First-principles data

| Compound | Symmetry | System | Method | Remark | Result | lab value |
|---|---|---|---|---|---|---|
| monoclinic CaMg₈Al₄ intermetallic | No. 12 | neutral Caᵢ defect, 26-atom cell | HSE12s | - | density of states within about 0.4 eV of the Fermi level 0.379 states/eV per atom | - |
| triclinic Sc₂Bi₃SbTe₉ | No. 1 | neutral Te_{Sc} defect (site 2 of 2), 30-atom cell, from the pure elements | rVV10 | - | formation energy 3.54 eV | - |
| Cr2FeAl | F-43m | neutral Fe-on-Cr antisite (next to 4 Al and 4 Cr), 32-atom cell | DFT-r2SCAN | doubtful | density of states within about 0.4 eV of the Fermi level 0.751 states/eV per atom; spin polarisation near the Fermi level -74.49 %; net spin moment of the cell 8.634 μB; largest spin moment on one atom 3.026 μB | - |
| orthorhombic barium strontium tantalum nitride (Ba₅SrTa₂N₆) | No. 38 | - | SG4 | - | mean electron effective mass 0.45 m_e | - |
| monoclinic H₂FePO₅ | No. 15 | - | DFT-PBEsol | not the ground state | largest spin moment on one atom 3.904 μB | - |
| cubic NaSr₄B₃N₆ | No. 229 | - | DFT-PBEsol | - | volume 15.0 Å³/atom | volume = 15.48 Å³/atom (diffraction) |
| rhombohedral tantalum niobium phosphide (Ta₂NbP₃) | No. 155 | (101̄0) face, 4.9 Å film | PBEsol+DMFT | - | calculated band gap 0.00 eV | - |
| YbCuPbSe3 | Cmcm | neutral Pb vacancy, 36-atom cell, from the pure elements | DFT-HSE06 | doubtful: it includes the strain energy of another functional's geometry | formation energy 2.79 eV | - |
| chalcopyrite CdGeP2 | I-42d | Au substituting for Ge, 1 in 10 | DFT-r2SCAN | - | lattice constant a 5.726 Å; lattice constant c 11.00 Å; mean distance from the doped site to its 4 nearest neighbours 2.397 Å; change in volume per atom 0.391 % | - |
| triclinic SnSi₆C | No. 1 | neutral Si_{C} defect, 32-atom cell | optPBE-vdW | - | calculated gap between filled and empty levels 0.000 eV | - |
| Y₃PtIn₃Sn₂ intermetallic | - | film with its surfaces parallel to the (101̄0) planes, about 13 Å thick (on the ordered crystal's own axes), with Pb for the outermost Sn | TM | - | density of states within about 0.2 eV of the Fermi level 0.336 states/eV per atom | - |
| Sc12GaAl3 | P4/mmm | Mn substituting for Sc (site 3 of 5), 1 in 24 | MS-PBEl | - | density of states within about 0.4 eV of the Fermi level 0.916 states/eV per atom; spin polarisation near the Fermi level 42.60 %; net spin moment of the cell 7.838 μB; largest spin moment on one atom 3.473 μB | - |
| tetragonal Zr₄RhCo intermetallic | No. 97 | neutral Hᵢ defect, 24-atom cell, from the pure elements | DFT-PBEsol | - | formation energy -0.83 eV | - |
| hexagonal CeRhPb intermetallic | No. 189 | (101̄0) face, 13.1 Å film | DFT-PBEsol | - | surface energy 1.22 J/m2 | - |
| rhombohedral scandium gallium oxide (Sc₃GaO₆) | No. 148 | Ge_{Ga} defect (site 1 of 2), 1 in 4 | DFT-r2SCAN | doubtful | net spin moment of the cell 0.464 μB; largest spin moment on one atom 0.027 μB | - |
| tetragonal Al₂CO | No. 122 | S_{O} defect, 1 in 8 | DFT-r2SCAN | - | substitution energy 4.33 eV | - |